Simulation summary

When KMg4SbBi2 in P4/mmm, #123 (+2.4% uniaxial strain along [001]) is calculated with WC, the volume per atom is 32 Å³/atom.
We ran HISS on Ba2Ni3Ga in Pmm2, #25 and found that its volume per atom is 23 Å³/atom.
When SrPdAuSiGe in C2, #5 is calculated with PET-OMat-S (machine-learned potential), the volume per atom is 20 Å³/atom.
We ran PET-OMat-S (machine-learned potential) on NaBC in P63/mmc and found that its volume per atom is 10 Å³/atom.
When NbAuLi in Cmme, #67 is calculated with DFT-HSE06, the volume per atom is 17 Å³/atom.
We ran HISS on Nb3Fe in Fm-3m, #225 (remark: doubtful: a missing or small moment may come from starting with too little spin, or none) and found that its volume per atom is 16 Å³/atom.
When BaCa in P-3m1, #164 is calculated with r²SCAN-L, the volume per atom is 52 Å³/atom.
We ran MS2 on BaPdGe2 in R-3m and found that its volume per atom is 23 Å³/atom.
We ran DFT-PBEsol on LuAl in Pm-3m, #221 (-0.8% uniaxial strain along [001]) and found that its volume per atom is 21 Å³/atom.
When MoCo6Ga in P4/mmm is calculated with DFT-PBEsol, the volume per atom is 11 Å³/atom.
When Sc4InSnC2 in P-6m2, #187 is calculated with r²SCAN+SOC, the volume per atom is 18 Å³/atom.
We ran DFT-PBEsol on AuPbTeF in P4/nmm, #129 (at 6 GPa) and found that its volume per atom is 20 Å³/atom.
When ScAlN2 in R-3m, #166 (at 7.5 GPa) is calculated with vdW-DF-cx, the volume per atom is 10 Å³/atom.
We ran PET-OMAD-S (machine-learned potential) on HfNi2P2 in P-3m1 and found that its volume per atom is 14 Å³/atom.
We ran SevenNet-l3i5 (machine-learned potential) on Zr4CoAg in P4/mmm, #123 and found that its volume per atom is 20 Å³/atom.
When unstrained Mg3BN3 (P63/mmc) is measured, the volume is 12.46 Å³/atom (diffraction). When low-pressure Mg3BN3 (+1.5% biaxial strain in the (0001) plane) is calculated with r²SCAN+rVV10, the volume per atom is 13 Å³/atom.